Simulation summary

With SevenNet-l3i5 (machine-learned potential), we obtain for BeSO4 in I-4 (+1% biaxial strain in the (001) plane) an atomic volume of 12.6 Å³ per atom. Measurements on unstrained BeSO4 (I-4) find a volume of 11.59 Å³/atom (diffraction). With GFN1-xTB (tight binding), we obtain for gallium aluminum phosphide (Ga2AlP3) in I-4m2 an atomic volume of 22.1 Å³ per atom. Calculations on diamond cubic Si (at 4 GPa) with DFT-PBEsol yield an atomic volume of 19.3 Å³ per atom. When Si (Fd-3m) at ambient pressure is measured, the volume is 20.02 Å³/atom (diffraction). Calculations on AuSn2 in Fm-3m with MACE-MPA-0 (machine-learned potential) yield an atomic volume of 26.2 Å³ per atom. Experiment gives AuSn2 (Pbca) a volume of 23.72 Å³/atom (diffraction).